DFT-PBE gives BaSrSbVO6 in Pm, No. 6 a DOS within ~0.4 eV of EF of 0.163 states/eV per atom, a spin polarisation in the vicinity of the Fermi level of 65.49 % and a maximum spin magnetic moment on a single atom of 0.615 μB.
PET-OMAD-S+D3(BJ) (machine-learned potential) predicts that a neutral P-on-Ga antisite (next to 4 As) in Ga4PAs3 in Amm2 (under -1.5% of biaxial strain in the (001) plane, 48-atom cell, from the pure elements) has a defect formation energy of 1.69 eV.
DFT-PBEsol predicts that the (010) surface of TiMoSi2 in P21/m (6.0 Å film) has a workfunction of 4.44 eV.
DFT-PBEsol predicts that the (001) surface of W2MoSiGe5 in C2 (20.2 Å film) has a mean nearest-neighbour distance of 2.551 angstrom, a separation of the film's two opposite outermost atomic planes of 18.28 angstrom and a separation of the closest pair of atoms of 2.415 angstrom.
PBE+D3(BJ) gives the (11-20) surface plane of CuPt-ordered InAlP2 (4.0 Å thick film) an electron affinity (EA) of 3.67 eV.
rev-vdW-DF2 gives TiMoSeTe3 in P3m1, No. 156 a lattice parameter a of 3.573 angstrom.
PBEsol+D3(BJ) gives Ge3Si7C2 in Cm, No. 8 (remark: doubtful: it includes the strain energy of another functional's geometry) a ΔEf of 0.21 eV per atom.
r2SCAN+D4 predicts that a neutral vacant Al site (site 2 of 2) in In3Al2P2As3 in Cm, No. 8 (30-atom host supercell, chemical potentials taken from the elemental phases) (remark: doubtful: it includes the strain energy of another functional's geometry) has a defect formation energy of 4.66 eV.
PBE+D3(BJ) gives a nanosheet of HfZrS2Te2 in Pm, No. 6 (1 layer thick) a mean nearest-neighbour distance of 2.649 angstrom, a thickness t measured between outermost atomic centres of 3.250 angstrom, a lattice parameter a of 3.765 angstrom and a unit cell dimension b of 6.514 angstrom.
DFT-PBE predicts that Al2InGaP3As in Cm, No. 8 has a mass per unit volume of 3.697 g/cm3, a mean nearest-neighbour distance of 2.413 angstrom, a lattice parameter a of 13.30 angstrom, a unit cell dimension b of 4.014 angstrom, a lattice parameter c of 6.938 angstrom and a cell angle beta (conventional cell) of 99.88 degrees.
DFT-PBEsol predicts that the (010) surface plane of TiGeO4 in Cmmm, No. 65 (9.6 Å thick film) has an electron affinity (EA) of 6.73 eV.
DFT-PBE gives a neutral Cd vacancy (next to 2 S and 2 Se) in Cd3SSeTe in Imm2 (30-atom cell, from the pure elements) a defect formation energy of 3.22 eV.
DFT (LDA) gives Ga substituting for Cd (site 8 of 8) in Cd8S5Se3 in Pm (1 in 16) a lattice parameter a of 6.781 angstrom, a unit cell dimension b of 4.145 angstrom, a lattice parameter c of 14.33 angstrom, a ⟨dNN⟩ (dopant site, 4-fold coordination) of 2.395 angstrom and a change in average atomic volume of -0.223 %.
rev-vdW-DF2 predicts that a nanosheet of alpha-GeSe in Pnma, No. 62 (3-layer) has an electron affinity (EA) of 3.85 eV. As measured, GeSe (Pnma) has an electron affinity of 4.27 eV (ionisation energy less the band gap).
DFT-PBEsol predicts that the (010) surface of Nb2AsP in Pc (4.8 Å film) has a workfunction of 4.63 eV.
DFT-PBE predicts that Zr4CN3 in R-3m, No. 166 has a DOS within ~0.4 eV of EF of 0.278 states/eV per atom.